| Crystal | Space group | System | Theory | Remark | Result | measured |
|---|---|---|---|---|---|---|
| ZnNaAs | P4/nmm | - | LDA | - | calculated largest eigenvalue gap in the neighborhood of the Fermi level 0.293 eV; calculated energy of the lowest unoccupied state relative to the highest occupied state 0.293 eV | - |
| corundum (aluminium oxide) | - | substitutional F impurity at the O site (F<sub>O</sub>), substituted fraction x = 1/24 | PBE | - | calculated largest eigenvalue gap in the neighborhood of the Fermi level 5.551 eV; calculated energy of the lowest unoccupied state relative to the highest occupied state 0.000 eV | undoped Al2O3 (α, R-3c): band gap = 8.7 eV (single crystal) |
| Al<sub>2</sub>BP<sub>3</sub> | P3m1 | substitutional Si impurity at the Al site (Si<sub>Al</sub>) (site 1 of 2), substituted fraction x = 1/8 | r2SCAN | - | calculated largest eigenvalue gap in the neighborhood of the Fermi level 1.217 eV; calculated energy of the lowest unoccupied state relative to the highest occupied state 0.000 eV | - |
| MnK<sub>6</sub>O<sub>4</sub> | P6<sub>3</sub>mc | neutral Mn vacancy (V<sub>Mn</sub>), 44-atom simulation cell | HSE06 | doubtful | calculated largest eigenvalue gap in the neighborhood of the Fermi level 1.336 eV | - |
| ordered AlP<sub>0.5</sub>Sb<sub>0.5</sub> | P-4m2 | substitutional Si impurity at the Al site (Si<sub>Al</sub>), substituted fraction x = 1/16 | LDA | - | calculated largest eigenvalue gap in the neighborhood of the Fermi level 0.340 eV; calculated energy of the lowest unoccupied state relative to the highest occupied state 0.000 eV | - |
| ceria (cerium(IV) oxide) | Fm-3m | neutral F in an interstitial position (F<sub>i</sub>), 24-atom simulation cell | LAK | - | calculated largest eigenvalue gap in the neighborhood of the Fermi level 1.964 eV; calculated energy of the lowest unoccupied state relative to the highest occupied state 0.000 eV | undoped CeO2 (Fm-3m): band gap = 3.15 eV |
| rutile MnF2 | P42/mnm | Fe substituting for Mn, 1 in 8 | r2SCAN | - | calculated largest eigenvalue gap in the neighborhood of the Fermi level 1.311 eV; calculated energy of the lowest unoccupied state relative to the highest occupied state 1.187 eV | undoped MnF2 (rutile, P42/mnm): band gap = 9.0 eV |
| magnesium metagermanate | C2/m | - | PBEsol | - | calculated largest eigenvalue gap in the neighborhood of the Fermi level 2.809 eV; calculated energy of the lowest unoccupied state relative to the highest occupied state 2.809 eV | MgGeO3 (Pbca): optical gap = 5.68 eV (polycrystal, 295 K, diffuse reflectance) |